{"formula": "NbON", "sg": "P1, triclinic", "xc": "DFT-r2SCAN", "volume [Å³/atom]": 10.8, "lab value": "NbON (P21/c): volume 10.65 Å³/atom (diffraction)"}
{"formula": "KLi2CeI6", "sg": "R3, rhombohedral", "xc": "r2SCAN+U", "volume [Å³/atom]": 39.4}
{"formula": "GaH2Br5", "sg": "P1, triclinic", "xc": "r2SCAN+rVV10", "volume [Å³/atom]": 26.6}
{"formula": "BaCe2AgS5", "sg": "I4/mcm, tetragonal", "xc": "DFT-r2SCAN", "volume [Å³/atom]": 23.9}